Ba2O8Si2V (space group P4bm)
functional: r2SCAN
volume: 14.5 Å³/atom
experiment: volume 14.53 Å³/atom (diffraction)

NbTe4Zr (space group C2/m)
functional: r2SCAN
volume: 30.2 Å³/atom

Pd5Pt4 (space group I4/mmm)
functional: r2SCAN
volume: 15.2 Å³/atom

CdCl2 (cadmium chloride) (space group R-3m)
functional: r2SCAN+rVV10
volume: 24.7 Å³/atom
experiment: volume 24.94 Å³/atom (diffraction)

Li4NiFe3(PO4)4 (space group Pm)
functional: r2SCAN+U
volume: 10.2 Å³/atom

TiGeO4 (space group I41md)
functional: r2SCAN+rVV10
volume: 9.8 Å³/atom

Au3BaGa2 (space group Cmcm)
functional: r2SCAN
volume: 22.0 Å³/atom

As32Be15CdSi16 (space group I-4)
functional: r2SCANh
volume: 19.1 Å³/atom

zinc-blende gallium antimonide (space group F-43m)
functional: r2SCAN+rVV10
volume: 28.4 Å³/atom

NaSc4S5 (space group R-3m)
functional: r2SCAN
volume: 18.6 Å³/atom

Fe4Li8O11 (space group P1)
functional: r2SCAN
volume: 9.1 Å³/atom

AgCdInSe3 (space group C222_1)
functional: r2SCAN+rVV10
volume: 27.8 Å³/atom

NaZn2GaTe4 (space group I-42m)
functional: HSE06
volume: 31.5 Å³/atom

MoO36Zn35 (space group P3m1)
functional: r2SCANh
volume: 11.9 Å³/atom

GaMoN2 (space group P6_3mc)
functional: r2SCAN
volume: 10.8 Å³/atom

I3NaO8 (space group P-4)
functional: r2SCAN
volume: 16.0 Å³/atom